With MACE-MPA-0 (machine-learned potential), we obtain for Fe3Hf4V3W2 (No. 166) a bulk modulus of 169 GPa.
Calculations on As4OS3 (No. 1) with r²SCAN+D3(BJ) yield a bulk modulus of 22 GPa.
Calculations on Fe2HfO6Pb (No. 38) with SevenNet-0 (machine-learned potential) (remark: not the ground state) yield a bulk modulus of 68 GPa.
With r2SCAN, we obtain for B20 AlPt (No. 198) a bulk modulus of 204 GPa.
With PET-MAD-S 1.6 (machine-learned potential), we obtain for KIrS2 (P-3m1) a bulk modulus of 69 GPa.
Calculations on ordered Cd0.6Zn0.4Se0.2Te0.8 (No. 44) with Stillinger-Weber (force field) yield a bulk modulus of 49 GPa.
Calculations on MgSeSiTe3Tl2 (No. 8) with HSE06 yield a bulk modulus of 18 GPa.
Calculations on GeMn3Nb2 (No. 194) with r2SCAN (remark: doubtful) yield a bulk modulus of 132 GPa.
With PET-OMAD-S (machine-learned potential), we obtain for B82-AlZr2 (No. 194) a bulk modulus of 99 GPa.
Calculations on Ag2AuCu3I8 (No. 5) with SevenNet-l3i5 (machine-learned potential) yield a bulk modulus of 7 GPa.
Calculations on Co3Fe3Ni (No. 107) with PET-OMat-S (machine-learned potential) yield a bulk modulus of 166 GPa.
In the lab, YVO4 (I41/a) shows a bulk modulus of 138 GPa (powder, high-pressure XRD). With PET-MAD-S 1.6 (machine-learned potential), we obtain for scheelite-type yttrium orthovanadate (No. 88) a bulk modulus of 148 GPa.
With r2SCAN, we obtain for Nb4VW3 (No. 65) a bulk modulus of 224 GPa.
Calculations on ordered Ba0.75Ca0.25Te0.75Se0.25 (No. 38) with PET-MAD-S 1.6 (machine-learned potential) yield a bulk modulus of 34 GPa.
With PET-OMAD-S (machine-learned potential), we obtain for BaSb2Zn2 (No. 164) a bulk modulus of 46 GPa.
Calculations on SrLa5Ag6 (Cmmm) with MACE-MPA-0 (machine-learned potential) yield a bulk modulus of 44 GPa.
Calculations on MnFe3 (P63/mmc) with MEAM (force field) yield a bulk modulus of 160 GPa.
With PET-MAD-S 1.6 (machine-learned potential), we obtain for AgCl5Na4 (No. 166) a bulk modulus of 31 GPa.
Calculations on BaSr2Te3 (No. 15) with MACE-MPA-0 (machine-learned potential) yield a bulk modulus of 32 GPa.
With PET-OMAD-S (machine-learned potential), we obtain for Ge2SiSn3 (No. 8) a bulk modulus of 53 GPa.
With HSE06, we obtain for Y10CdAg (I4/mmm) a bulk modulus of 39 GPa.
Calculations on Ni2Y3Zn (No. 123) with PBEsol yield a bulk modulus of 83 GPa.
With r²SCAN+rVV10, we obtain for ordered ZnTe0.5Se0.5 (No. 99) a bulk modulus of 25 GPa.
Calculations on MgSiTe4Tl2 (No. 121) with PET-OMat-S (machine-learned potential) yield a bulk modulus of 20 GPa.
With PET-OMat-S (machine-learned potential), we obtain for AlCaPt (No. 189) a bulk modulus of 84 GPa.
With PET-OMAD-S (machine-learned potential), we obtain for PbSr3Te4 (No. 123) a bulk modulus of 34 GPa.
Calculations on Ag7Au2 (No. 162) with HSE06 yield a bulk modulus of 100 GPa.
Calculations on Sc2NiPtPd2ZnCd (I212121) with MACE-MPA-0 (machine-learned potential) yield a bulk modulus of 120 GPa.
With PBEsol, we obtain for BaInPd (No. 189) a bulk modulus of 52 GPa.
With PBEsol, we obtain for Al2CuPd6 (No. 69) a bulk modulus of 184 GPa.
With PET-OMAD-S (machine-learned potential), we obtain for Sc6As2SeS3 (C2) a bulk modulus of 96 GPa.
With SevenNet-l3i5 (machine-learned potential), we obtain for N4OSc6 (No. 12) a bulk modulus of 159 GPa.